rutile zinc difluoride in P4₂/mnm; SCAN; isotropic shear modulus: 43.0 GPa; polycrystalline Young's modulus E: 116 GPa; aggregate Poisson's ratio: 0.345; elastic stiffness constant C11: 144 GPa; elastic stiffness constant C12: 106 GPa; elastic stiffness constant C13: 103 GPa [observed: shear modulus 39.33 GPa (rutile, 298 K, Hill average of single-crystal constants, ultrasonic pulse), Poisson's ratio 0.341 (rutile, 298 K, Hill average of single-crystal constants, ultrasonic pulse), C11 125.5 GPa, C12 91.8 GPa, C13 83 GPa]
bismuth orthosilicate (Bi₄Si₃O₁₂) in I4̄3d; HSE06+D3; ion-clamped dielectric constant: 3.79